Q: What does PBE+D3(BJ) give for cubic Li3Bi (Fm-3m) (-1.5% uniaxial strain along [111])?
A: The theoretical direct gap E<sub>g</sub>,dir is 1.252 eV.

Task: estimate the GW (G0W0@PBE) result for sapphire (Al<sub>2</sub>O<sub>3</sub>) (at 5 GPa).
Answer: theoretical direct gap E<sub>g</sub>,dir 9.124 eV
As measured, Al2O3 (R-3c) at ambient pressure has a band gap of 9.0 eV.

Task: estimate the HSE03 result for HfZr3S2Se6 (Pm) (remark: doubtful: the step to a band edge, which was taken from another method's bands, may not hold here).
Answer: theoretical direct gap E<sub>g</sub>,dir 0.729 eV

Task: estimate the DFT (PBEsol) result for a sheet of BiSbSeTe2.
Answer: theoretical direct gap E<sub>g</sub>,dir 1.028 eV